| crystal | space group | case | theory | remark | result | measured |
|---|---|---|---|---|---|---|
| CuAg2Au5 | No. 139 | (100) slab, 4.0 Å slab | HSE | - | calculated band gap 0.00 eV | - |
| AlPtLi2 | No. 216 | (110) slab, 10.6 Å slab | HSE | doubtful: it includes the strain energy of another functional's geometry | surface energy 1.08 J/m² | - |
| NiIr | No. 141 | (001) slab, 9.3 Å slab | r2SCAN+rVV10 | - | calculated band gap 0.00 eV | - |
| W2S3Te | No. 12 | - | GW (G₀W₀@r2SCAN) | - | calculated smallest direct gap 1.811 eV | - |
| BaO6Br2 | No. 15 | (110) slab, 12.3 Å slab | HSEsol | - | ionization energy 7.72 eV | - |
| Cd2Zn4STe2Se3 | Cm | - | Stillinger-Weber (force field) | - | volume 25.8 Å³ per atom | - |
| Zr4GeC2As | No. 187 | (11-20) slab, 5.0 Å slab | r2SCAN+D3(BJ) | - | surface energy 2.31 J/m² | - |
| Ge3Sb2Se3Te3 | No. 1 | neutral Te vacancy (VTe) (next to 6 Sb), 33-atom host supercell, chemical potentials taken from the elemental phases | r2SCAN+rVV10 | doubtful: it includes the strain energy of another functional's geometry | formation energy 1.53 eV | - |
| CaCu8As4 | I4/m | (101) surface, 7.1 Å film | GGA-PBEsol | - | surface energy 0.93 J/m² | - |
| Fe3Ni | R-3m | - | r²SCAN | - | lattice constant a 8.041 Å; lattice constant c 2.467 Å; density 8.157 g/cm³; mean distance to the nearest neighbour 2.463 Å; shortest distance between two atoms 2.463 Å | - |
| Al2Ru | No. 139 | (001) slab, 16.8 Å slab | HSE | - | calculated band gap 0.00 eV | bulk Al2Ru (Fddd): band gap 0.3 eV (polycrystal, 95% dense, Arrhenius fit of resistivity above 500 K) |
| Ga6Pd4Ca | No. 187 | - | HSE | - | density of states within about 0.4 eV of the Fermi level 0.297 states/eV per atom | - |
| GaAu2Mg | No. 194 | (10-10) slab, 11.4 Å slab | vdW-DF-cx | - | work function 4.00 eV | - |
| Ga3V4Ta | No. 71 | - | GGA-PBEsol | - | density of states within about 0.2 eV of the Fermi level 0.669 states/eV per atom | - |
| HfTi7C2N2 | Pmm2 | neutral Ti vacancy (site 2 of 5), 36-atom cell, from the pure elements | HSE | doubtful: it includes the strain energy of another functional's geometry | formation energy 4.23 eV | - |
| WMoSi2Ge2 | No. 65 | - | GGA-PBEsol | - | volume 14.1 Å³ per atom | - |